Computed values

At the rev-vdW-DF2 level, ordered W₀.₂₅Mo₀.₇₅Se₂ (Pmm2, No. 25) (under uniaxial strain of +1.5% in the [100] direction) shows a strain energy E_s of 2.215 meV atom⁻¹ and an axial stress under uniaxial loading (tensile positive) of 2.371 GPa. At the PBE+U level, MnTi₂O₄ (Fd3̄m, No. 227) shows a formation energy from the elements of -2.93 eV per atom. According to PET-OMat-S (machine-learned potential), ilmenite-type lithium niobate (+1.2% (0001) biaxial strain) has a mean atomic volume of 11.9 Å³ per atom. When unstrained LiNbO3 (R-3) is measured, the volume is 11.26 Å³/atom (diffraction). At the GW (G0W0 from PBEsol) level, half-Heusler HfNiSn (F-43m) (-1.5% uniaxial strain along [111]) shows a theoretical E_gap of 0.78 eV. In the lab, HfNiSn (half-Heusler, F-43m) shows a band gap of 0.22 eV (approximate, undoped). At the LDA level, B8 iron(II) oxide (under uniaxial strain of +3% in the [112̄0] direction) shows a net magnetization of 0.00 μB/atom. According to PBE, ordered Mg₂BiBr₀.₅Cl₀.₅ (P2/m, No. 10) (remark: doubtful: the cells may differ in a second way, such as a distortion that only some of them made, so their differences needn't come from the stated change) has a lowest ω_opt(Γ) (< 0 if imaginary) of -40.47 1/cm. According to PET-MAD-S 1.6 (machine-learned potential), Al3SbAs2 (I-4m2) has a stiffness matrix element C44 of 46.59 GPa, a Poisson's ratio (Hill) of 0.258, an empirical-model Hv of 5.317 GPa, a polycrystalline longitudinal sound velocity of 5.266 km/s, a transverse wave speed c_T in a polycrystalline solid of 3.006 km/s and an elastic Debye temperature θ_D of 339.9 K. At the r2SCAN level, Al₄As₃ (R3̄m, No. 166) (lattice parameters set to Sn₄As₃ values) shows a theoretical E_gap of 0.00 eV. According to MACE-MPA-0 (machine-learned potential), Cd₆S₂Se₃Te (P3m1, No. 156) has a modulus of rigidity (Hill average) of 13.22 GPa, a Young's modulus (Voigt–Reuss–Hill average) of 35.76 GPa, a stiffness matrix element C11 of 58.24 GPa, a stiffness matrix element C12 of 33.82 GPa, a stiffness matrix element C13 of 27.58 GPa and a stiffness matrix element C33 of 69.27 GPa. At the HSE06 level, PbGe₂SiO₈ (P3m1, No. 156) shows a theoretical E_gap of 3.02 eV. At the LAK level, RuAl₃ (R3̄m, No. 166) shows an electronic DOS in a window of about ±0.2 eV centered on the Fermi energy of 0.393 states/eV per atom and a mean carrier speed at the Fermi energy of 8.564 10⁵ m/s. At the CHGNet 0.3.0 (machine-learned potential) level, Ga₄Al₃PAs₆ (R3m, No. 160) (P = 1.5 GPa) shows a mean atomic volume of 22.4 Å³ per atom. According to LDA+U, Pb2SnTiO6 (Fm-3m) has a lowest ω_opt(Γ) (< 0 if imaginary) of -156.1 1/cm. According to r2SCAN+rVV10, gallium selenide (GaSe) (Fm3̄m, No. 225) (remark: doubtful: it includes the strain energy of another functional's geometry) has a total-energy difference E − E_R3m of 258.8 meV atom⁻¹. According to r2SCAN, ordered Ta₀.₅Nb₀.₅C (Pmmn, No. 59) (lattice parameters set to TaNbN₂ values) has an average nearest-neighbor distance ⟨d_NN⟩ of 2.172 Å and an average distance from the C site to its 6 nearest neighbors of 2.206 Å. According to PBE, Ru₃Co₂ (P3̄m1, No. 164) has a formation energy from the elements of 0.58 eV per atom. According to MACE-MPA-0 (machine-learned potential), AlInO₃ (R3c, No. 161) has a modulus of rigidity (Hill average) of 91.26 GPa, a Young's modulus (Voigt–Reuss–Hill average) of 231.6 GPa, a stiffness matrix element C11 of 344.3 GPa, a stiffness matrix element C12 of 148.3 GPa, a stiffness matrix element C13 of 84.71 GPa and a stiffness matrix element C33 of 231.5 GPa. At the PBE level, ordered Hf₀.₅Ti₀.₅O₂ (P4̄m2, No. 115) shows a theoretical E_gap of 2.38 eV. As measured, Hf0.5Ti0.5O2 (orthorhombic, Pbcn) has an optical gap of 3.42 eV (nanostructure, nanocrystalline sputtered film, allowed indirect transition, optical transmission). According to r2SCAN, YInN₂ (P4/nmm, No. 129) (remark: doubtful) has an ε(0) of 55.5. At the PBEsol level, ordered Sn₀.₂₅Si₀.₂₅Ge₀.₅ (R3m, No. 160) (-3% (0001) biaxial strain) shows an ε_zz (z normal to the (0001) plane) of 1.594 %. According to RPBE, zinc-blende AlAs (F-43m) (+1.6% biaxial strain in the (110) plane, other dimensions held) has an electron effective mass of 0.09 mₑ. Measurements on unstrained AlAs (F-43m) find an electron mass of 0.71 m_e (low temperature). According to PBE, LaMnPb₂ (I4/mmm, No. 139) (remark: not the ground state) has an electronic DOS in a window of about ±0.2 eV centered on the Fermi energy of 0.796 states/eV per atom, a spin polarisation near the Fermi level of -19.07 % and a maximum atom-resolved spin moment of 3.765 Bohr magnetons. According to r2SCAN, TiSiC₂ (R3m, No. 160) has an electron effective mass of 0.83 mₑ. At the PBEsol level, WNb₂ (Fmmm, No. 69) shows an electronic DOS in a window of about ±0.2 eV centered on the Fermi energy of 0.875 states/eV per atom and a mean carrier speed at the Fermi energy of 5.823 10⁵ m/s.